Computed values

With G0W0 from HSE06, we obtain for rubidium tribromide (Pnma) (start: HSE06) a lowest direct HSE06+G0W0 bandgap of 4.91 eV and an Eg^dir − Eg (HSE06+G0W0) of 0.11 eV.

With r²SCAN+rVV10, we obtain for CsAuBi (Imma) a mass per unit volume of 8.23 g cm⁻³, a decomposition energy ΔEd (compound minus competing phases) of -26 meV atom⁻¹, a cohesive energy Ec of 2.81 eV/atom and a DOS at EF of 0.04 per eV per atom.

With r²SCAN+rVV10, we obtain for KAl(CO3)2 (R-3m) a modulus of rigidity of 41.3 GPa and a Young's modulus of 106 GPa.

With r²SCAN, we obtain for cubic perovskite lanthanum titanium trioxide a net spin moment of 0.0 μB per atom. Experimentally, LaTiO3 (phase not stated) has a saturation moment per atom of 0.0014 μB (polycrystal, 4.2 K, weak ferromagnet, approximate value).

With PBE, we obtain for TiVSb (I4/mmm) an E_f of -0.3 eV/atom.

Calculations on MnP9F2 (P-3m1) with r²SCAN+rVV10 yield an E_f of -0.7 eV/atom.

With PBE, we obtain for Ta5W2Os2 (C2/m) a volume per atom of 17 Å^3/atom.

Calculations on K2(NH3)H2 (Amm2) with PBE yield a mass per unit volume of 1.19 g cm⁻³ and a cohesive energy Ec of 2.53 eV/atom.

Calculations on Na2Ni2TeO6 (Pnma) with r²SCAN+U yield an E_f of -1.5 eV/atom.

With r²SCAN+U, we obtain for Li4Co5O9 (C2/m) a mass per unit volume of 5.19 g cm⁻³, a decomposition energy ΔEd (compound minus competing phases) of 52 meV atom⁻¹ and a DOS at EF of 0.08 per eV per atom.

Calculations on SnTe (Cmc21) with r²SCAN+rVV10 yield a net spin moment of 0.0 μB per atom.

Calculations on Rh2FeGa (Fm-3m) with r²SCAN yield an E_f of -0.5 eV/atom.

With HSE06, we obtain for potassium metagallate (P41212) a calculated lowest direct bandgap of 4.84 eV.

Calculations on KCoBr3 (R-3c) with r²SCAN+rVV10 fit to orders, mean field yield a T_N^MF (total-energy mapping) of 442 K.

With r²SCAN, we obtain for ScPdGa4 (Cmcm) an E_f of -0.5 eV/atom.

Calculations on ordered Ga0.5Al0.5BO3 (C2/c) with r²SCAN yield a bulk modulus B0 of 255 GPa.

Calculations on Mg4TlBi3 (P4/mmm) with r²SCAN yield an E_f of -0.3 eV/atom.

Calculations on manganous ferrite (Imma) with r²SCAN+U yield a mass per unit volume of 4.94 g cm⁻³. When MnFe2O4 (spinel, Fd-3m) is measured, the density is 4.87 g/cm³ (X-ray density).

Calculations on ordered CsI0.75Cl0.25 (Pmmm) with r²SCAN+rVV10 yield a calculated band-gap energy of 4.4 eV.

With HSE06, we obtain for Ba2SrWO6 (C2/m) a calculated lowest direct bandgap of 4.45 eV.

With r²SCAN+U+rVV10, we obtain for brownmillerite Sr2MnGaO5 a volume per atom of 13 Å^3/atom. When Sr2MnGaO5 (Ima2) is measured, the volume is 13.39 Å³/atom (diffraction).

Calculations on AgFeF4 (Cmcm) with r²SCAN+U yield a net spin moment of 0.0 μB per atom.

With r²SCAN+rVV10, we obtain for Tl2HgI4 (P21/c) a net spin moment of 0.0 μB per atom.

With r²SCAN, we obtain for LuPb2 (I4/mmm) a volume per atom of 28 Å^3/atom. Experimentally, it has a volume of 30.03 Å³/atom (diffraction).